{"formula": "SnBi2Te4", "case": "freestanding sheet", "xc": "LDA", "calculated lowest direct band-gap energy E_dir [eV]": 0.864}
{"formula": "NaRh3Cr2O8", "sg": "R3m", "xc": "PBE+U", "magnetization M [Bohr magnetons per atom]": 0.00}
{"formula": "GeSiAs2Cl2", "sg": "C2", "case": "+1.5% biaxial strain in the (001) plane", "xc": "LDA", "mean atomic volume [A^3/atom]": 26.9}
{"formula": "Ta5NbC6", "sg": "Pmmm, orthorhombic", "xc": "PBEsol", "a [Å]": 3.139, "unit-cell edge length b [Å]": 4.443, "c [Å]": 9.419, "mass density [g/cm^3]": 13.52, "average nearest-neighbour interatomic distance [Å]": 2.215, "minimum distance from Ta to its nearest neighbors [Å]": 2.210}
{"formula": "AlB2", "sg": "P6/mmm", "case": "+2.25% biaxial strain in the (10-10) plane", "xc": "LDA", "total energy per atom referenced to zero strain [meV/atom]": 10.66, "average in-plane stress (σ_xx + σ_yy)/2 (tensile > 0) [GPa]": 10.04}
{"formula": "Cu2HgSnS4", "sg": "Pmn21, orthorhombic", "xc": "PBE+D3", "remark": "doubtful: it includes the strain energy of another functional's geometry", "heat of formation [eV atom⁻¹]": -0.34}
{"formula": "α-LiFePO4", "case": "-1% biaxial strain in the (001) plane", "xc": "PBEsol", "remark": "not the ground state", "magnetization M [Bohr magnetons per atom]": 0.57, "experiment": "unstrained LiFePO4 (orthorhombic olivine, Pnma): saturation moment per atom = 0.6286 μB (single crystal, in a saturating field, 5 K, pulsed-field magnetization)"}
{"formula": "TaNb3As2Bi2", "sg": "Pmm2, orthorhombic", "xc": "PBE", "remark": "doubtful: it includes the strain energy of another functional's geometry", "heat of formation [eV atom⁻¹]": -0.06}
{"formula": "Mg2CdZnSe4", "sg": "Pm", "xc": "revPBE", "average electron effective mass [mₑ]": 0.15}
{"formula": "V3CN2", "sg": "R32, rhombohedral", "xc": "MACE-MPA-0 (machine-learned potential)", "wavenumber of the lowest-lying optical phonon at the Brillouin zone centre (negative if imaginary) [cm⁻¹]": 200.4}
{"formula": "WMoSe3Te", "sg": "P3m1, trigonal", "case": "-2.25% uniaxial strain along [1-100]", "xc": "PET-OMat-S+D3(BJ) (machine-learned potential)", "remark": "without LO-TO splitting", "highest phonon wavenumber at q = 0 (without LO–TO splitting) [cm⁻¹]": 344}
{"formula": "CsScPBr", "sg": "R3m, rhombohedral", "xc": "PBE", "bulk modulus K [GPa]": 31}
{"formula": "MgHgBr4", "case": "sheet", "xc": "PBE", "ionization potential (IP) [eV]": 6.87}
{"formula": "MnB2", "sg": "P6/mmm, hexagonal", "xc": "SevenNet-l3i5 (machine-learned potential)", "remark": "not the ground state", "mean atomic volume [A^3/atom]": 7.5, "experiment": "volume = 7.93 Å³/atom (diffraction)"}
{"formula": "Ga2AlP3", "sg": "P3m1, trigonal", "xc": "PET-OMat-S (machine-learned potential)", "stiffness matrix element C44 [GPa]": 43.50}
{"formula": "ScYAg6", "sg": "R-3m, rhombohedral", "xc": "SevenNet-l3i5 (machine-learned potential)", "heat of formation [eV atom⁻¹]": -0.20}
{"formula": "Hg2SeTe", "sg": "R3m, rhombohedral", "xc": "AM05", "wavenumber of the lowest-lying optical phonon at the Brillouin zone centre (negative if imaginary) [cm⁻¹]": 19.11}
{"formula": "L10 PtNi", "sg": "P4/mmm", "xc": "PBEsol", "wavenumber of the lowest-lying optical phonon at the Brillouin zone centre (negative if imaginary) [cm⁻¹]": 193.5}
{"formula": "ZnAl2O4 spinel", "sg": "Fd-3m", "case": "+1.2% biaxial strain in the (001) plane", "xc": "r2SCAN", "average electron effective mass [mₑ]": 0.37}
{"formula": "Zr4S7Se", "sg": "R3m", "xc": "PBE", "hole effective mass (harmonic mean over directions) [mₑ]": 0.500}
{"formula": "TiRu3O8", "sg": "P2/m, monoclinic", "case": "-1% biaxial strain in the (001) plane", "xc": "SevenNet-l3i5 (machine-learned potential)", "mean atomic volume [A^3/atom]": 10.7}
{"formula": "Fe4GeSi3", "sg": "R3, rhombohedral", "xc": "PBE", "heat of formation [eV atom⁻¹]": -0.38}
{"formula": "CuScO2", "sg": "P4/mmm, tetragonal", "xc": "PBE", "mean atomic volume [A^3/atom]": 10.7, "experiment": "CuScO2 (P63/mmc): volume = 12.74 Å³/atom (290 K, diffraction)"}
{"formula": "Hf2Zr4CB5", "sg": "P3m1, trigonal", "case": "-2% uniaxial strain along [0001]", "xc": "PBEsol", "density of states N(E) averaged over approximately E_F ± 0.4 eV [states/eV per atom]": 0.504, "total energy per atom referenced to zero strain [meV/atom]": 3.365, "σ (uniaxial, tension positive) [GPa]": -3.614}